formula, space group, case, functional, remark, result, measured
B1 scandium mononitride, -, -, SevenNet-0 (machine-learned potential), -, VRH shear modulus G 100.2 GPa; Hill Young's modulus EH 253.3 GPa; elastic constant C11 297.8 GPa; elastic constant C12 119.1 GPa; elastic constant C44 108.2 GPa; Voigt-Reuss-Hill Poisson ratio ν_VRH 0.264, -
ScInYN3, P-3m1, "C substituting for N (next to 6 In), 5.56% C", LDA (VWN), "doubtful: the moment doesn't fit the electron count, so bands are partly filled on this k-mesh", calculated energy gap between occupied and unoccupied states 0.000 eV, -
BAs (boron arsenide), -, "Ge_As in a sheet, substitution level 1/16", PBE+D3, doubtful, cell spin magnetic moment 0.500 Bohr magnetons; maximum site-projected spin moment 0.021 Bohr magnetons, -
SnSeS, -, "(110)-oriented slab, approximately 8 Å thick, {100} in cubic notation, with tellurium replacing the outermost sulfur", PBEsol+D3(BJ), -, CBM depth below vacuum 5.00 eV, -
Mo2SeTe3, Pmn21, "sheet, 1 layer", hybrid DFT (HSE06), -, calculated VBM–CBM gap 1.64 eV, -
α-silicon nitride, -, "Ga_Si (site 2 of 2), substitution level 1/12", DFT (PBEsol), doubtful, cell spin magnetic moment 0.498 Bohr magnetons; maximum site-projected spin moment 0.080 Bohr magnetons, -
WMoN2, Imm2, "(100) surface, 4.3 Å film", rev-vdW-DF2, -, electron work function 4.53 eV, -
Ti₃MoCN (010), Imm2, slab thickness = 6.3 Å, PET-OMat-S (machine-learned potential), -, surface formation energy 1.82 J/m2, -
Cs₂O (cesium monoxide), R3̄m, -, DFT (PBE), -, average volume per atom 39.0 A^3/atom, volume = 33.10 Å³/atom (diffraction)
MoN, -, "(11-20) film, about 7 Å thick, with Nb for the outermost Mo", DFT (r2SCAN), -, N(EF) 0.540 states/eV per atom, -
B1 cadmium(II) sulfide, -, "Bi_S, substitution level 1/16", DFT (PBEsol), -, substitution energy 2.80 eV, -
MgZnO2, P3m1, "(11-20) surface, 6.5 Å film", DFT (LDA), doubtful: it includes the strain energy of another functional's geometry, surface formation energy 1.42 J/m2, -
GaBSb₂, P3m1, -, DFT (PBE), -, D(E) averaged from about 0.4 eV below to about 0.4 eV above EF 0.097 states/eV per atom, -
MgZn5O6, P3m1, "N substituting for O (site 3 of 6), 16.7% N", r2SCAN+D3(BJ), -, cell spin magnetic moment 0.989 Bohr magnetons; maximum site-projected spin moment 0.653 Bohr magnetons, -
ScCuP2, P4/nmm, "(100) surface, 7.2 Å film", DFT (PBE), -, D(E) averaged from about 0.2 eV below to about 0.2 eV above EF 0.343 states/eV per atom, -
w-BN, P63mc, "(10-10) surface, 6.6 Å film", DFT (PBEsol), -, surface formation energy 0.37 J/m2, -